Sr<sub>2</sub>SbI (R-3m, #166) by r²SCAN+rVV10 -> volume 39 Å³/atom
GeS (P21/c) by r²SCAN+D4 -> volume 22 Å³/atom [experiment: GeS (Pnma): volume = 20.54 Å³/atom (diffraction)]